First-principles data

Crystal; Symmetry; Case; Theory; Remark; Result; expt.
Zn₆CdMgO₈; P3m1, trigonal; neutral Cd_Zn center (site 2 of 2), vs. pure elements, 32 atoms/cell; MACE-MPA-0 (machine-learned potential); -; E_form 1.1 eV; -
SrHOCl; P6₃mc, hexagonal; (11-20) surface, 4.1 Å slab; HISS; -; calculated smallest direct gap 6.461 eV; -
Hf2S3; C2/m; (010) surface, 15.9 Å film; HSE06; -; electron work function 3.9 eV; -
Ge4Si5C3; P3m1; -; r2SCAN; -; "lattice parameter a 3.504 Å; unit-cell parameter c 18.01 Å"; -
ZnCrZr₂; P4/mmm, tetragonal; (110) surface, 9.2 Å slab; r2SCAN; doubtful: the reference from which the result counts may be unsound; surface energy per unit area 1.3 J/m²; -
La3BiO6; R-3; Lu substituting for La, 1 in 12; HSE06; -; "calculated max. energy gap near E_F 3.780 eV; calculated energy gap between occupied and unoccupied states 3.780 eV"; -
Cr₂NbS₆; C2/m, monoclinic; -; rev-vdW-DF2; -; "density of states within about 0.4 eV of the Fermi energy 0.529 states/eV per atom; spin polarization P close to the Fermi level 40.60 %; max. atomic spin moment m_s 2.339 μ_B"; -
ZrBaO₃; Imma, orthorhombic; Bi_Zr center, 1/8 substitution; HSE06; doubtful; "calculated max. energy gap near E_F 1.588 eV; net spin magnetic moment per cell 0.500 μ_B; max. atomic spin moment m_s 0.093 μ_B"; undoped ZrBaO3 (cubic perovskite, Pm-3m): band gap = 5.3 eV
Mo2STe3; Pmn21; -; r2SCAN+rVV10; -; "Hill-averaged shear modulus G_H 30.21 GPa; isotropic Young's modulus in the Voigt–Reuss–Hill (VRH) scheme 72.83 GPa; Poisson's ratio (Hill) 0.205"; -
PtCo; -; (001) film, approx. thickness 7 Å, Rh instead of the outermost Pt; r2SCAN; doubtful; magnetic moment per atom 1.5 μ_B/atom; -
Al₆Fe₅; C2/m, monoclinic; Co_Fe center (8-fold site), 1/15 substitution; r2SCAN; doubtful: it relaxed to a cell whose proportions differ from the given one's by over 8%; energy of substitution -0.7 eV; -
Ba2Al; I4/mmm; neutral Ba interstitial, 27-atom cell; HSE06; -; density of states within about 0.4 eV of the Fermi energy 0.703 states/eV per atom; -
HgCsFCl₂; P2₁/m, monoclinic; O_F center, 1/6 substitution; r2SCAN+D4; -; "net spin magnetic moment per cell 1 μ_B; max. atomic spin moment m_s 0.847 μ_B"; -
In₄PtMg; I4/mcm, tetragonal; -; MACE-MPA-0 (machine-learned potential); -; "single-crystal elastic constant C44 21.98 GPa; Poisson's ratio (Hill) 0.319; polycrystalline longitudinal elastic wave velocity v_l 3.322 km/s; aggregate shear-wave velocity V_S 1.714 km/s; θ_D^el 202.3 K"; -
CuSrAs; P-6m2, hexagonal; (11-20) surface, 10.4 Å slab; HSE06; doubtful: this k-mesh is coarse for a metal; E_vac − E_CBM 3.0 eV; -
Ni₅Pt₂Co₂Mn₃; Pm, monoclinic; neutral v_Mn center (next to 2 Co, 9 Ni and 1 Pt), 24-atom simulation cell; r2SCAN; -; "mean radial shift ⟨Δr⟩ of the defect's first neighbours (negative if inward) -0.045 Å; max. displacement of host atoms 0.097 Å"; -
Y2IrSi2; P4/mbm; -; PBEsol; -; mean atomic volume 18 Å³/atom; -
SnGe3Si; Cm; P substituting for Ge (site 1 of 6), 1 in 18; r2SCAN; -; "calculated max. energy gap near E_F 0.233 eV; calculated energy gap between occupied and unoccupied states 0.000 eV"; -
CdMgSSe; Pm, monoclinic; (010) surface, 6.2 Å slab; mBEEF; -; E_vac − E_CBM 3.6 eV; -
NbCu2; P6/mmm; (11-20) surface, 10.6 Å film; PBEsol; -; density of states within about 0.2 eV of the Fermi energy 0.774 states/eV per atom; -
Hf₃S₂SeTe₃; R3, rhombohedral; sheet, 4-layer; HSE06+D3(BJ); doubtful: this k-mesh is coarse for a metal; ionization potential (IP) 5.0 eV; -
NbTaAg₆S₈; P-4m2, tetragonal; -; r2SCAN; -; "lattice parameter a 8.582 Å; unit-cell parameter c 6.068 Å"; -
Zn₃Sr₂As₂O₂; I4/mmm, tetragonal; (100) surface, 8.1 Å slab; vdW-DF3-opt2; -; ionization potential (IP) 4.0 eV; -
AgRhTi₄; P4/mmm, tetragonal; (110) surface, 8.5 Å slab; HISS; -; density of states within about 0.2 eV of the Fermi energy 0.615 states/eV per atom; -
Cd₄Ca₃SrP₆; Cm, monoclinic; -; PBEsol; -; electron effective mass 0.24 m_0; -
HfK₂H₆; P-62m, hexagonal; -; optB86b-vdW; -; electron effective mass 1.43 m_0; -
SrPd2Bi2; P-1; -; r2SCAN; -; density of states within about 0.4 eV of the Fermi energy 0.449 states/eV per atom; -
tetragonal YC2; I4/mmm; Ba substituting for Y, 1 in 8; BEEF-vdW; -; energy of substitution 2.0 eV; -
Al₂Fe; Fddd, orthorhombic; -; LDA; -; calculated energy gap between occupied and unoccupied states 0.150 eV; -
Co₄Fe₅Ge; C2/m, monoclinic; (100) surface, 5.7 Å slab; r2SCAN; -; surface energy per unit area 3.1 J/m²; -
FeSi₄P₄; P1, triclinic; -; HSE06; -; "calculated max. energy gap near E_F 1.874 eV; calculated energy gap between occupied and unoccupied states 1.874 eV"; band gap = 1.18 eV (powder, diffuse reflectance)
Ni₂Ru₂Mo; Fmm2, orthorhombic; -; PBEsol; -; mean atomic volume 13 Å³/atom; -